| formula | symmetry | case | measured | theory | remark | volume [Å³/atom] |
|---|---|---|---|---|---|---|
| ruthenium tantalum oxide RuTaO4 | P21/c | - | - | GGA-PBEsol | - | 10.1 |
| PbSrTi2O6 | P4mm | -3% uniaxial strain along [110] | - | PET-OMAD-S+D3(BJ) (machine-learned potential) | doubtful: it relaxed to a cell whose proportions differ from the given one's by over 8% | 11.6 |
| trigonal tellurium | P3121 | - | volume 33.99 Å³/atom (diffraction) | PET-OMat-S (machine-learned potential) | doubtful: it relaxed to a cell whose proportions differ from the given one's by over 8% | 35.2 |
| intermetallic Fe5Co3Pt2 | P4/mmm | (001) in-plane biaxial strain of -3% | - | MACE-MPA-0 (machine-learned potential) | - | 12.4 |
| InBN2 | Cm | +2% strain applied along the [010] axis | - | MACE-MPA-0 (machine-learned potential) | - | 11.9 |
| Hg3S2Te | C2 | C2-ordered, unlike-pair fraction 27% | - | DFT-LDA | - | 23.8 |
| In3GaSbAs3 | Pmm2 | +1% biaxial strain in the (001) plane | - | r²SCAN | - | 28.9 |
| zinc-blende ZnS | F-43m | -1.5% biaxial strain in the (001) plane | unstrained ZnS (F-43m): volume 19.09 Å³/atom (diffraction) | PET-OMat-S (machine-learned potential) | - | 19.9 |
| ordered Na0.8Li0.2F | I4/mmm | - | - | r²SCAN | - | 11.4 |
| ordered Zr0.6Ti0.4O2 | I4/mmm | external pressure of 1.5 GPa | - | MACE-MPA-0 (machine-learned potential) | - | 10.6 |
| La4N3F3 | P2/m | (001) in-plane biaxial strain of -4.5% | - | r²SCAN | - | 17.1 |
| CSi3 | P-4m2 | - | - | r²SCAN | - | 14.7 |